Calculated properties

- NiBaGe (space group Pnma, no. 62): SevenNet-0 (machine-learned potential) volume 25.7 Å³/atom; vs experiment: volume 25.03 Å³/atom (293 K, diffraction)
- Cr₃B₂ (space group P4/mbm, no. 127): SevenNet-l3i5 (machine-learned potential) elastic constant C44 187.5 GPa, Poisson's ratio (Hill average) 0.289, longitudinal speed of sound in a polycrystal 8.728 km/s, transverse speed of sound in a polycrystal 4.755 km/s, elastic Debye temperature 757.9 K
- Mg2VNi9 (space group P4/mmm): r²SCAN largest spin moment on one atom 0.568 μB
- Ga₄HgSb₄Se (space group Cm, no. 8), Te_Sb (site 4 of 4), site fraction 1/12: r2SCAN+SOC (remark: doubtful: it includes the strain energy of another functional's geometry) substitution energy 0.37 eV
- Pd₆CrV (space group P4/mmm, no. 123), Cd_Pd (next to 4 Cr and 8 Pd), site fraction 1/24: GGA-PBEsol density of states within about 0.4 eV of the Fermi level 0.950 states/eV per atom, spin polarisation near the Fermi level 62.46 %, net spin moment of the cell 15.69 μB, largest spin moment on one atom 3.169 μB
- (112̄0)-oriented Ge₄S₂SeTe surface (space group R3m, no. 160), 5.9 Å thick film: HSE06 electron affinity 4.04 eV
- MoW₃S₂Se₆ (space group P6̄m2, no. 187): DD-RSH-CAM calculated widest gap near the Fermi level 1.238 eV, calculated gap between filled and empty levels 1.238 eV
- (001)-oriented AuPd₂La surface (space group Pmma, no. 51), 20.5 Å thick film: SOGGA work function 3.80 eV
- InAl₃GaBP₆ (space group Cm, no. 8): HSE06 volume 19.6 Å³/atom
- PtRh (space group P4/nmm, no. 129), V_Pt⁰, 32-atom host supercell: r²SCAN density of states within about 0.4 eV of the Fermi level 1.429 states/eV per atom
- SnIn₂Au₆ (space group C2/m, no. 12): HSE06 density of states within about 0.4 eV of the Fermi level 0.289 states/eV per atom
- orthorhombic Cu2GeSe3 (space group Imm2), Mn substituting for Cu, 1 in 10: HSE06 net spin moment of the cell 4.623 μB, largest spin moment on one atom 4.440 μB
- NdTeCl (space group P4/nmm, no. 129): GGA-PBEsol lattice constant a 4.408 Å, lattice constant c 8.046 Å, density 6.527 g/cm³, mean distance to the nearest neighbour 3.013 Å, shortest distance between two atoms 2.914 Å
- Na2AcBiSe4 (space group P2/m), neutral Bi-on-Ac antisite, 32-atom cell: HSE06 calculated widest gap near the Fermi level 2.009 eV, calculated gap between filled and empty levels 2.009 eV
- Zn₃Mg₅ (space group C2/m, no. 12), Ga_Zn (next to 8 Mg and 4 Zn), site fraction 1/12: GGA-PBEsol lattice constant a 6.203 Å, lattice constant b 6.176 Å, lattice constant c 8.387 Å, mean distance from the doped site to its 12 nearest neighbours 2.934 Å, change in volume per atom 0.543 %
- MnNi2, (001) film, about 11 Å thick ({100} on the underlying cubic axes): GGA-PBEsol work function 4.69 eV
- NbVO₄ (space group P2/c, no. 13), N_O (next to 2 Nb and 1 V), site fraction 1/16: PBEsol0 calculated widest gap near the Fermi level 2.989 eV, calculated gap between filled and empty levels 2.989 eV, net spin moment of the cell 7 μB, largest spin moment on one atom 1.617 μB
- TaMoCN (space group P-3m1), neutral Ta-on-Mo antisite, 32-atom cell: GGA-PBEsol density of states within about 0.4 eV of the Fermi level 0.290 states/eV per atom
- Fe5Si3 (space group Im-3m): LDA energy of formation -0.56 eV/atom; vs experiment: Fe5Si3 (P63/mcm): formation enthalpy -244.8 kJ/mol
- In₂Pd₄YCa (space group P6̄m2, no. 187), Sc_Ca, site fraction 1/4: HSE06 density of states within about 0.4 eV of the Fermi level 0.437 states/eV per atom
- (100)-oriented CoIrCaSi₂ surface (space group I4̄m2, no. 119), 7.9 Å thick film: optB88-vdW work function 3.98 eV
- Zn₃IrSc₄ (space group P4/mmm, no. 123): r²SCAN density of states within about 0.4 eV of the Fermi level 0.570 states/eV per atom
- strontium scandate (SrSc₂O₄) (space group Cmcm, no. 63), Lu_Sc, site fraction 1/12: HSE06 substitution energy 0.33 eV
- Pd4Cu3Ga (space group I4/mmm), neutral Pd-on-Ga antisite, 32-atom cell, from the pure elements: HSE06 (remark: doubtful: it includes the strain energy of another functional's geometry) defect formation energy 2.35 eV